DFT results

In$_8$Te$_2$Se$_3$S$_3$ (Pm, #6), neutral In on the Te site (site 2 of 2), 32-atom cell | DFT (LDA) (remark: doubtful) | net μ$_{spin}$ per cell: 0.254 μB | maximum site-projected spin moment: 0.018 μB
Ti$_3$VC$_3$ (Cmcm, #63), (001) face, 4.3 Å film | DFT-PBEsol | calculated band gap: 0.00 eV
InGa$_2$AlSb$_4$ (I$\bar{4}$2m, #121), neutral H interstitial defect, 32-atom cell | DFT-r2SCAN | maximum host-atom displacement Δr$_{max}$: 0.504 Å
SrCaGe (P4/nmm, #129), (100) face, 22.0 Å film | DFT-r2SCAN | mean nearest-neighbour distance: 3.023 Å | separation of the film's two opposite outermost atomic planes: 20.52 Å | shortest interatomic distance d$_{min}$: 2.866 Å
ZrAg2In (P4mm), (110) surface, 4.5 Å film | MS-PBEl (remark: doubtful: it includes the strain energy of another functional's geometry) | E$_{surf}$: 1.07 J/m^2
Ir$_3$Si, slab model of the (101) surface, about 11 Å thick, with Ru for the outermost Ir | DFT-PBEsol | workfunction: 5.00 eV
NiCu3Al6 (P3m1), (11-20) surface, 8.2 Å film | PET-OMat-S (machine-learned potential) | E$_{surf}$: 1.19 J/m^2
iron (Fm$\bar{3}$m, #225) | DFT-r2SCAN | Poisson's ratio from the Hill-averaged bulk and shear moduli: 0.253 | longitudinal acoustic velocity (polycrystalline average): 7.776 km s⁻¹ | S-wave velocity of the polycrystalline material: 4.471 km s⁻¹ | Debye temperature from elastic constants: 687.8 K [observed: Fe (Im-3m): Poisson's ratio = 0.3 (298 K), longitudinal speed of sound = 5.96 km/s (bulk (plate) velocity), transverse speed of sound = 3.26 km/s (polycrystal); Fe (phase not stated): Debye temperature = 453 K (32 to 95 K, calorimetric, heat capacity Debye fit)]
Zr$_2$Sn (I4/mcm, #140), neutral Zr vacancy, 24-atom cell, Zr-rich | r2SCAN+SOC | E$_{form}$: 3.32 eV
BaAu$_2$SiS$_3$Se (P1, #1) | DFT-HSE06 (remark: doubtful: it includes the strain energy of another functional's geometry) | E$_f$: -0.93 eV/atom
Ba$_2$Ag$_2$AsSb (P$\bar{6}$m2, #187), (11$\bar{2}$0) face, 9.4 Å film | SG4 | E$_{vac}$ − E$_{VBM}$: 3.39 eV
SrNi3Si2 (P63/mmc), neutral Sr vacancy, 36-atom cell, from the pure elements | mBEEF (remark: doubtful: it includes the strain energy of another functional's geometry) | E$_{form}$: 3.02 eV
Mg$_8$Hf$_3$ZrPb$_4$ (I4/mmm, #139) | rev-vdW-DF2 (remark: doubtful: it includes the strain energy of another functional's geometry) | ΔH$_{mix}$ relative to Mg$_2$HfPb (P4/mmm) and Mg$_2$ZrPb (P4/mmm): 0.009 meV atom⁻¹
Mn$_5$Co$_2$ (C2/c, #15) | DFT-r2SCAN (remark: without LO-TO splitting) | ω$_{max}$(Γ): 325 1/cm
Sr4Cu3Pd (Pm) | DFT-PBEsol | electronic density of states near the Fermi level (within about 0.4 eV): 0.577 states/eV per atom | ΔH$_{mix}$ relative to SrCu (R$\bar{3}$m) and SrPd (R$\bar{3}$m): -36.14 meV atom⁻¹
Mo2V2S5Te3 (Cm), Se substituting for Te (site 3 of 3), 1 in 6 | HSE06+D3(BJ) | substitution energy E$_{sub}$: -0.80 eV